* Ba₂CaWO₆ (I4/m): PET-OMAD-S (machine-learned potential) atomic volume 14.6 Å3/atom [observed: volume = 14.76 Å³/atom (diffraction)]